DFT results

[r²SCAN] barium pyroborate (space group No. 14): net magnetization = 0.00 μB per atom
[r²SCAN] Ga2Mn6N (space group No. 225): net magnetization = 0.00 μB per atom
[r²SCAN] SmYCo4 (space group F-43m) (remark: 4f moments left out): net magnetization = 0.66 μB per atom
[r²SCAN] Lu2Mn2O7 (space group No. 227): net magnetization = 0.55 μB per atom [experiment: saturation moment per atom 0.4727 μB (powder, 5 K, magnetization versus field)]